DFT results

When Bi3Na4Tl9 (space group Pm-3m) is calculated with r²SCAN, the density is 8.92 g/cm^3, the crystal binding energy relative to isolated atoms is 2.02 eV atom⁻¹ and the total DOS at the Fermi energy is 0.43 per eV per atom. When YHf2SbO8 (space group P1) is calculated with HSE, the theoretical band gap Eg is 5.2 eV. We ran PBE0 on BaF6Hf (space group Cmme) and found that its theoretical band gap Eg is 10.2 eV. When Os3ReSm2 (space group P63/mmc) is calculated with GGA-PBE, the modulus of elasticity in shear is 35 GPa and the elastic modulus is 100 GPa. When spinel CdIn2S4 is calculated with r²SCAN, the density is 4.80 g/cm^3, the energy above the lowest-energy combination of other phases is -35 meV atom⁻¹ and the crystal binding energy relative to isolated atoms is 3.34 eV atom⁻¹. Experimentally, it has a density of 4.93 g/cm³ (spinel). When BaC2Ni (space group P4/nmm) is calculated with r²SCAN, the formation energy per atom is -0.1 eV atom⁻¹. We ran r2SCAN+D4 on S2SeTeW2 (space group Pmn21) and found that its theoretical ΔE (lowest direct gap − fundamental gap, free-standing 1L) is 0.12 eV, its single-layer E_vac − E_VBM (E_vac − EF for a metal) is 5.39 eV, its vacuum level offset ΔE_vac between the two sides of an isolated layer is 1.19 eV, its theoretical ΔEg (free-standing 1L − bulk) is 0.72 eV and its 2D magnetization M2D of a freestanding layer is 0 μB per nm². We ran HSE on BiCd2VO6 (space group Cmc21) and found that its theoretical band gap Eg is 3.6 eV. Measurements on BiCd2VO6 (Cmc21) find a band gap of 2.78 eV (powder, 295 K, diffuse reflectance). We ran r2SCAN+U on Na2CrTcO6 (space group P21/c) and found that its net magnetization is 0.0 μB/atom. We ran r2SCAN+U on AgF6FeRb2 (space group Fm-3m) and found that its net magnetization is 0.0 μB/atom. When K2NaFeF6 (space group Fm-3m) is calculated with r²SCAN, the maximum local magnetic moment is 4.02 μB, the μ0M is 0.00 T and the E(lowest non-FM order) − E(FM) is -1 meV per magnetic atom. When TlCuF4 (space group I4/mcm) is calculated with r²SCAN, the formation energy per atom is -1.8 eV atom⁻¹. We ran a learned potential on K2Mn3O4 (space group Ibam) and found that its energy of the lowest competing structure found in a search relative to this crystal (both relaxed with a machine-learning potential, not DFT) is -13 meV atom⁻¹. When Ca6NiP4 (space group P63mc) is calculated with r²SCAN, the theoretical Eg (direct) is 0.16 eV. When NaCaBi (space group Pnma) is calculated with GGA-PBE, the density is 4.82 g/cm^3 and the crystal binding energy relative to isolated atoms is 2.52 eV atom⁻¹. We ran r2SCAN+rVV10 on MoSiTe3 (space group R-3) and found that its maximum local magnetic moment is 2.19 μB, its μ0M is 0.00 T and its E(lowest non-FM order) − E(FM) is -111 meV per magnetic atom. We ran PBE0 on CaO2Yb (space group R-3m) and found that its theoretical band gap Eg is 2.1 eV. When CaCu2S2 (space group P-3m1) is calculated with DD-r2SCANH with spin-orbit coupling, the theoretical band gap Eg is 2.6 eV. When ClHeO4Rb (space group F-43m) is calculated with r²SCAN, the net magnetization is 0.0 μB/atom. When Cl2O2Te3Th3 (space group P21/m) is calculated with HSE, the theoretical Eg (direct) is 1.21 eV. We ran HSE on Be2B2O3 (space group I41/amd) and found that its theoretical band gap Eg is 0.6 eV. When AlF4Rb (space group I-42m) is calculated with GGA-PBE, the theoretical band gap Eg is 6.7 eV. We ran r²SCAN on RbLuF4 (space group P4/mmm) and found that its formation energy per atom is -3.9 eV atom⁻¹. When NSe2U2 (space group Pmmn) is calculated with r²SCAN, the density is 9.70 g/cm^3, the energy above the lowest-energy combination of other phases is 40 meV atom⁻¹, the crystal binding energy relative to isolated atoms is 5.87 eV atom⁻¹ and the total DOS at the Fermi energy is 0.38 per eV per atom.